First-principles data

PBE+SOC run on Co in Fm-3m finished: density of electronic states g(E) within roughly 0.2 eV on either side of the Fermi level = 1.174 states/eV per atom, average vF = 3.681 10⁵ m/s, largest local magnetic moment (spin contribution) = 1.726 Bohr magnetons [measured: Co (cubic close-packed (fcc), nanocrystalline, Fm-3m): ordered moment 1.8 μB (film, 21.6 nm, for Co, 300 K, SQUID magnetometry)]
r2SCAN run on Sr2Pd2In in C2/c, +4.5% biaxial strain in the (100) plane, other dimensions held finished: density of electronic states g(E) within roughly 0.2 eV on either side of the Fermi level = 0.433 states/eV per atom, strain energy = 35.41 meV/atom, average in-plane stress (tensile positive) = 4.442 GPa
PBEsol run on Ge3C in P3m1, -0.8% uniaxial strain along [11-20] finished: density of electronic states g(E) within roughly 0.2 eV on either side of the Fermi level = 0.167 states/eV per atom, strain energy = 0.439 meV/atom, longitudinal stress in uniaxial tension (+) or compression (−) = -0.875 GPa
PBEsol run on Ti3NbC4 in P-43m finished: density of electronic states g(E) within roughly 0.2 eV on either side of the Fermi level = 0.397 states/eV per atom
PBEsol run on ScTaH2 in Pmmm, -1.5% biaxial strain in the (001) plane finished: density of electronic states g(E) within roughly 0.2 eV on either side of the Fermi level = 0.365 states/eV per atom, average vF = 3.545 10⁵ m/s, strain energy = 3.720 meV/atom, average in-plane stress (tensile positive) = -3.515 GPa
PBE run on ZrGeSi in C2/c, -3.6% uniaxial strain along [001], other dimensions held finished: density of electronic states g(E) within roughly 0.2 eV on either side of the Fermi level = 0.307 states/eV per atom
PBEsol run on CuSn4 in Ccce, +3% biaxial strain in the (010) plane, other dimensions held (remark: doubtful) finished: density of electronic states g(E) within roughly 0.2 eV on either side of the Fermi level = 0.491 states/eV per atom, strain energy = 18.25 meV/atom
r2SCAN run on Ge5Si2C3 in Cm, at 4 GPa finished: density of electronic states g(E) within roughly 0.2 eV on either side of the Fermi level = 0.221 states/eV per atom
SCAN run on ReMn5Pt2 in Amm2, -2.4% uniaxial strain along [001] finished: density of electronic states g(E) within roughly 0.2 eV on either side of the Fermi level = 0.474 states/eV per atom
rev-vdW-DF2 run on RuCuAl2 in P4/mmm finished: density of electronic states g(E) within roughly 0.2 eV on either side of the Fermi level = 0.300 states/eV per atom, average vF = 6.638 10⁵ m/s
PBEsol run on Li2FeCoP2 in P-4m2, +1% biaxial strain in the (001) plane, other dimensions held (remark: doubtful: the average over energy may be far from the value at the Fermi level itself, and can even change the other way) finished: density of electronic states g(E) within roughly 0.2 eV on either side of the Fermi level = 0.246 states/eV per atom
PBEsol run on CoAuSn8 in C222 finished: density of electronic states g(E) within roughly 0.2 eV on either side of the Fermi level = 0.389 states/eV per atom
rev-vdW-DF2 run on AlBNSb in P3m1 (remark: doubtful) finished: density of electronic states g(E) within roughly 0.2 eV on either side of the Fermi level = 0.211 states/eV per atom
LDA run on HfNb2TiC4 in C2/m, -1.5% biaxial strain in the (100) plane, other dimensions held finished: density of electronic states g(E) within roughly 0.2 eV on either side of the Fermi level = 0.308 states/eV per atom, strain energy = 11.48 meV/atom, average in-plane stress (tensile positive) = -11.68 GPa
LDA run on VSnS2Se2 in P3m1 finished: density of electronic states g(E) within roughly 0.2 eV on either side of the Fermi level = 0.398 states/eV per atom, spin polarisation near the Fermi level = 81.32 %, largest local magnetic moment (spin contribution) = 1.071 Bohr magnetons
PBE run on CoRu in Pmm2 finished: density of electronic states g(E) within roughly 0.2 eV on either side of the Fermi level = 1.287 states/eV per atom, spin polarisation near the Fermi level = -16.92 %, largest local magnetic moment (spin contribution) = 0.981 Bohr magnetons
LDA run on FeSb2 in Pnnm (remark: doubtful) finished: density of electronic states g(E) within roughly 0.2 eV on either side of the Fermi level = 0.554 states/eV per atom
PBEsol run on KLaTiNbO6 in F-43m, +0.8% uniaxial strain along [111] finished: density of electronic states g(E) within roughly 0.2 eV on either side of the Fermi level = 0.211 states/eV per atom, strain energy = 0.292 meV/atom, longitudinal stress in uniaxial tension (+) or compression (−) = 1.112 GPa
PBEsol run on Tl5Sb4Bi in I-4m2 finished: density of electronic states g(E) within roughly 0.2 eV on either side of the Fermi level = 0.212 states/eV per atom
PBE run on TaC in P-62m, on the lattice of TaN finished: density of electronic states g(E) within roughly 0.2 eV on either side of the Fermi level = 0.660 states/eV per atom
revPBE run on HfZrMo2N4 in Pmm2 finished: density of electronic states g(E) within roughly 0.2 eV on either side of the Fermi level = 0.307 states/eV per atom
PBE run on VSnSe4, sheet finished: density of electronic states g(E) within roughly 0.2 eV on either side of the Fermi level = 0.467 states/eV per atom, largest local magnetic moment (spin contribution) = 0.800 Bohr magnetons
LDA (VWN)+SOC run on alpha-LiBi finished: density of electronic states g(E) within roughly 0.2 eV on either side of the Fermi level = 0.331 states/eV per atom, average vF = 11.32 10⁵ m/s
PBEsol run on BaSrRu2O6 in P4/mmm finished: density of electronic states g(E) within roughly 0.2 eV on either side of the Fermi level = 1.077 states/eV per atom, largest local magnetic moment (spin contribution) = 0.000 Bohr magnetons
revTPSS run on rutile NbO2 finished: density of electronic states g(E) within roughly 0.2 eV on either side of the Fermi level = 0.493 states/eV per atom
PBEsol run on TaCo3 in Pm-3m, on the lattice of FeCo3 finished: density of electronic states g(E) within roughly 0.2 eV on either side of the Fermi level = 0.826 states/eV per atom, average vF = 2.930 10⁵ m/s, isotropic shear modulus μ (Hill approximation) = 195.9 GPa, Hill Young's modulus EH = 504.1 GPa, elastic stiffness constant C11 = 574.1 GPa, elastic stiffness constant C12 = 304.0 GPa
rSCAN run on 1T-PtSe2 in P-3m1 finished: density of electronic states g(E) within roughly 0.2 eV on either side of the Fermi level = 0.165 states/eV per atom, average vF = 3.417 10⁵ m/s
PBE run on Ag3Cu3Bi2 in Pmm2, +3% biaxial strain in the (001) plane, other dimensions held finished: density of electronic states g(E) within roughly 0.2 eV on either side of the Fermi level = 0.419 states/eV per atom, strain energy = 15.74 meV/atom, average in-plane stress (tensile positive) = 4.142 GPa
revPBE run on WMoN2 in P-3m1, +1.5% uniaxial strain along [0001] finished: density of electronic states g(E) within roughly 0.2 eV on either side of the Fermi level = 0.467 states/eV per atom, average vF = 7.103 10⁵ m/s
AM05 run on LaIrSi3 in I4mm, -2.25% biaxial strain in the (110) plane finished: density of electronic states g(E) within roughly 0.2 eV on either side of the Fermi level = 0.320 states/eV per atom, strain energy = 14.21 meV/atom, average in-plane stress (tensile positive) = -5.733 GPa
revPBE run on CrMn2Sn in Fm-3m, on the lattice of WMn2Sn (remark: doubtful: the cells may be in different spin or electronic states, so their differences needn't come from the stated change) finished: density of electronic states g(E) within roughly 0.2 eV on either side of the Fermi level = 1.798 states/eV per atom, average vF = 1.720 10⁵ m/s, spin polarisation near the Fermi level = -35.50 %, largest local magnetic moment (spin contribution) = 2.690 Bohr magnetons
MS2 run on ZrMoC2 in P4/mmm, -1.5% biaxial strain in the (001) plane finished: density of electronic states g(E) within roughly 0.2 eV on either side of the Fermi level = 0.408 states/eV per atom, average vF = 6.421 10⁵ m/s